Calculations on substitutional tin on the antimony site (Sn(Sb)) in Al₃As₂Sb in Imm2, no. 44 (1 of 5 replaced) with AM05 (remark: doubtful) yield a net magnetic moment of the simulation cell (spin only) of 0.480 μB and a largest atomic spin magnetic moment of 0.109 μB. Calculations on a 2D form of ZrSSe in P3̄m1, no. 164 (1L nanosheet) with DFT-r2SCAN (remark: doubtful) yield an ionization potential of 6.14 eV. Calculations on a (100)-oriented PtHfSi₂ surface in Pmn2₁, no. 31 (8.2 Å thick) with DFT-PBE yield an average nearest-neighbour interatomic distance of 2.549 Å, an extent of the slab's atomic coordinates along the surface normal of 6.429 Å and a shortest interatomic distance d_min of 2.484 Å. Calculations on VTaTi₂Ge₄Si₄ in C222, no. 21 with DFT-PBE yield an atomic volume of 14.9 A^3/atom. With HSE06@PBE, we obtain for a 2D form of Ge₄S₂SeTe in Pm, no. 6 (1L nanosheet) an ionization potential of 4.60 eV. With PW91, we obtain for substitutional nitrogen on the oxygen site (N(O)) in NiO in R3̄m, no. 166 (1 of 14 replaced) a net magnetic moment of the simulation cell (spin only) of 0.978 μB and a largest atomic spin magnetic moment of 1.318 μB. With DFT-PBE, we obtain for a neutral niobium-site vacancy (V(Nb)) in NbCu₃Se₃S in R3m, no. 160 (supercell size: 32 atoms, reference: pure elements) an E_f of 5.27 eV. Calculations on ordered In₀.₅Ga₀.₅S in R3m, no. 160 with DFT (LDA) (remark: doubtful: it includes the strain energy of another functional's geometry) yield a formation energy per atom of -0.62 eV per atom. Calculations on a (112̄0)-oriented ordered PbS₀.₅Se₀.₅ surface in R3̄m, no. 166 (4.2 Å thick) with DFT-PBEsol yield a calculated band gap of 1.61 eV. Experimentally, bulk PbS0.5Se0.5 (alloy, Fm-3m) has a band gap of 0.33 eV (300 K). Calculations on a neutral H interstitial in Ge in P-3m1 (under -2% of biaxial strain in the (0001) plane, 36-atom cell) with DFT-PBE yield a largest atomic shift in the host crystal of 0.478 Å. Calculations on substitutional fluorine on the oxygen site (F(O)) (next to 1 Ge and 2 Si) in ordered Ge₀.₅Si₀.₅O₂ in Cmmm, no. 65 (1 of 16 replaced) with PBE+D3(BJ) yield a calculated largest gap near EF of 2.102 eV and a calculated energy separation between the highest filled and lowest empty states of 0.000 eV. Calculations on GeSi₂ in C2/m, no. 12 with DFT-PBEsol yield a minimum interatomic distance excluding H atoms of 2.350 Å.